Simulation summary

1. tetragonal Pd4Cu5 [I4/mmm], (110) facet, d_slab = 5.7 Å: r2SCAN+rVV10 computed band gap 0.0 eV
2. Ca2Au6Sb [P-3m1]: HISS computed band gap 0.0 eV
3. monoclinic Sc4TiO4Se4 [C2/m], (100) facet, d_slab = 6.6 Å: DFT-HSE06 computed band gap 0.0 eV
4. tetragonal CaLa2Cu2O6 [I4/mmm]: HSEsol computed band gap 0.0 eV
5. YAu8Al2 [C2/m], (110) surface, 12.1 Å film: DFT-HSE06 computed band gap 0.0 eV
6. tetragonal Sr2Pd4P3 [I-4m2], (100) facet, d_slab = 4.2 Å: HISS computed band gap 0.0 eV
7. hexagonal La3FeGa3Ge2 [P-62m], (10-10) facet, d_slab = 18.5 Å: HSE03 computed band gap 0.0 eV
8. monoclinic ordered HfS1.4Se0.6 [Cm], two-dimensional (2D) nanosheet, 2-layer slab: r2SCAN+D3(BJ) computed band gap 1.2 eV
9. Ta2Rh3 [Fdd2], (010) surface, 6.6 Å film: DFT-HSE06 computed band gap 0.0 eV
10. orthorhombic Mg2Zn3S4Se [Imm2], (010) facet, d_slab = 7.8 Å: DFT-r2SCAN computed band gap 2.9 eV
11. rhombohedral Co2AgSn4 [R-3m], (10-11) facet, d_slab = 3.6 Å: HISS computed band gap 0.0 eV
12. hexagonal BaPtZn [P-6m2]: DFT-HSE06 computed band gap 0.0 eV
13. tetragonal Ni2ZrGe2 [I4/mmm], (100) facet, d_slab = 5.7 Å: HSE12s computed band gap 0.0 eV
14. tetragonal ordered Mg0.2Zn0.8Rh [P4/mmm], (110) facet, d_slab = 6.4 Å: BLYP computed band gap 0.0 eV
15. Zr5RuCo4 [P4/mmm]: DFT-HSE06 computed band gap 0.0 eV
16. orthorhombic CsBeF3 [P212121]: DFT-HSE06 computed band gap 8.9 eV
17. cubic Cs2RbScF6 [Fm-3m]: vdW-DF2 computed band gap 6.5 eV
18. Ti6Al2C [Fm-3m], (111) surface, 9.4 Å film: DFT-r2SCAN computed band gap 0.0 eV
19. rhombohedral ScSiSe3 [R-3], two-dimensional (2D) nanosheet, 1 monolayer: HSE06+D3(BJ) computed band gap 2.2 eV
20. tetragonal SrNbNO2 [I4cm], (100) facet, d_slab = 11.1 Å: HLE17 computed band gap 2.1 eV [measured: bulk SrNbNO2 (alloy, I4/mcm): band gap = 1.9 eV (optical absorption edge)]
21. cubic Ca2Rh [Fm-3m], (111) facet, d_slab = 7.9 Å: DFT-HSE06 computed band gap 0.0 eV
22. tetragonal Ir3Si [I4/mcm], (101) facet, d_slab = 10.9 Å: mBEEF computed band gap 0.0 eV
23. Sc3Pt2Ag3 [P-62m]: rev-vdW-DF2 computed band gap 0.0 eV
24. GeP [R3m], sheet, 3 layers: rVV10 (remark: doubtful: the gap is so narrow that the bands may be crossed or inverted) computed band gap 0.1 eV [measured: bulk GeP (C2/m): band gap = 0.9 eV]
25. trigonal In4N3As [P3m1], (11-20) facet, d_slab = 5.5 Å: DFT-PBEsol computed band gap 0.3 eV
26. NaCuF3 [Pnma], (100) surface, 8.3 Å film: r2SCAN+D3(BJ) computed band gap 1.2 eV
27. MgY2Te4 [C2/m], (110) surface, 12.2 Å film: DFT-HSE06 computed band gap 2.0 eV
28. orthorhombic LaBi2Sb2 [Cmcm], (001) facet, d_slab = 4.7 Å: DFT-HSE06 computed band gap 0.0 eV
29. cubic W3Cr [Fm-3m], (110) facet, d_slab = 8.7 Å: r2SCAN+rVV10 computed band gap 0.0 eV
30. monoclinic InAl2N3 [Cc]: GW (G0W0 from r2SCAN) computed band gap 3.4 eV
31. tetragonal Ta8W [I4/mmm]: DFT-PBEsol computed band gap 0.0 eV
32. hexagonal Sc4GaAlN2 [P-6m2]: r2SCAN+SOC computed band gap 0.0 eV